formula; space group; system; method; volume [Å³ per atom]; experiment
LaSi4Ti3; Pm, #6; biaxial ε_∥ = -2.4%, (010) plane; LDA; 16.4; -
CNV2; P4/mmm, #123; external pressure of 8 GPa; GFN1-xTB (tight binding); 8.2; -
AsBa6BiNa2O12; R-3, #148; -; LDA; 15.9; -
ordered Zr0.25Ti0.75Si; Pmmm, #47; -; PBEsol; 15.0; -
Li2NbS6Ta; R-3, #148; -; PBEsol; 18.4; -
AsW; I4_1md, #109; -; LDA; 15.8; -
ordered Cd0.2Zn0.8Se; I-4m2, #119; -; PET-MAD-S 1.6 (machine-learned potential); 23.9; -
C3Si5; R3m, #160; external pressure of 2 GPa; PBEsol; 11.3; -
ZrNb5CN5; P3m1; -; PET-OMat-S (machine-learned potential); 11.2; -
AsB; P6_3/mmc, #194; -; GFN1-xTB (tight binding); 17.1; AsB (F-43m): volume = 13.63 Å³/atom (diffraction)
PbSn2Se3; P-3m1; -; r2SCAN; 28.0; -
CuNi; P-6m2, #187; -; PBEsol; 10.8; -